DFT results

crystal; space group; method; remark; heat of formation [eV/atom]; measured
aluminum chloride (AlCl3); R-3c, no. 167; SCAN; doubtful: it includes the strain energy of another functional's geometry; -1.7; AlCl3 (C2/m): formation enthalpy = -704.3 kJ/mol (298.15 K, evaluated thermochemical table)
Ti2W3 intermetallic; R-3m, no. 166; HSE06; doubtful: it includes the strain energy of another functional's geometry; 0.0; -
Na2HOCl; P4mm, no. 99; RPA@r²SCAN; -; -1.7; -
barium cadmium hydride (Ba2CdH6); P-3m1, no. 164; SevenNet-0 (machine-learned potential); -; -0.3; -
PtZrSe3Te; P3m1; HSE06; doubtful: it includes the strain energy of another functional's geometry; -0.9; -
AgRhSe2; R3m; LDA; doubtful: it includes the strain energy of another functional's geometry; -0.2; -
Ti2Ge3C5; R3m; PET-OMAD-S (machine-learned potential); -; 0.2; -
SrRuSi3; I4mm; rev-vdW-DF2; doubtful: it includes the strain energy of another functional's geometry; -0.4; -
Au2In intermetallic; I4/mmm, no. 139; GGA-PBEsol; -; -0.2; -
YVO4; I41/amd; vdW-DF-cx; doubtful: it includes the strain energy of another functional's geometry; -3.3; -
TiNbWAl intermetallic; P4mm, no. 99; r²SCAN; -; -0.3; -
Cu2Au2Ag intermetallic; C2/c, no. 15; GGA-PBEsol; -; 0.0; -
InSb3STe2Se3; Cm, no. 8; r²SCAN-L; doubtful: it includes the strain energy of another functional's geometry; -0.3; -
Ge3Se; Cmcm, no. 63; GGA-PBEsol; -; 0.1; -
CrAu2 intermetallic; P63/mmc, no. 194; r²SCAN; not the ground state; 0.1; -
MgCdZn2O4; R3m; r²SCAN+rVV10; doubtful: it includes the strain energy of another functional's geometry; -1.8; -
Mg2Pb3S3Se2; R-3m; HSE06; -; -0.9; -
ZnSr2Te2F2; P-4m2, no. 115; WC; -; -2.3; -
CuInCl4; I-4; HSE06; doubtful: it relaxed to a cell whose proportions differ from the given one's by over 8%; -1.0; -
La2IrNi; R3m; rVV10; -; -0.4; -
SnGaZn2Cd4La2; C222, no. 21; PBEsol+D3(BJ); doubtful: it includes the strain energy of another functional's geometry; -0.3; -
Rh2Fe3 intermetallic; I4/mmm, no. 139; LDA; doubtful: it includes the strain energy of another functional's geometry; 0.2; -
Ba2VSbO6; Fm-3m; SCAN; doubtful: it includes the strain energy of another functional's geometry; -2.6; -
L12 Ni3Pt; -; rSCAN; -; -0.1; -
zirconium cobalt selenide (Zr6CoSe2); P-62m, no. 189; HSE06; doubtful: it includes the strain energy of another functional's geometry; -0.7; -
Ni6Ga4AlSn; I4/mmm; BLYP; doubtful: it includes the strain energy of another functional's geometry; -0.1; -
HfSi3C4; P-4m2, no. 115; RPA@r²SCAN; -; -0.2; -
Sc2PdAg; P4/mmm; r²SCAN+SOC; -; -0.6; -
aluminum indium selenide (AlIn3Se4); Pm-3m, no. 221; r²SCAN; -; -0.5; -
Be4HgSe2Te3; R3m, no. 160; GGA-PBEsol; -; -0.3; -
Pt4Pd6LiAu intermetallic; I4/mmm, no. 139; GGA-PBEsol; -; -0.1; -
PdAg3 intermetallic; I4/mmm, no. 139; vdW-DF3-opt2; -; -0.1; -